Simulation summary

Formula & Space group & Method & Volume [A^3/atom] & experiment \\
\hline
Nb$_{8}$NiBeSi$_{2}$ & P422 & r²SCAN & 15.8 & - \\
Lu2Si2O7 & P43212 & r²SCAN & 11.7 & volume = 11.70 Å³/atom (293 K, diffraction) \\
Al$_{2}$(TeO$_{3}$)$_{3}$ & P6$_{3}$/m & r²SCAN & 18.3 & - \\
La$_{2}$Th$_{6}$PaS$_{10}$ & C2/m & r²SCAN & 24.7 & - \\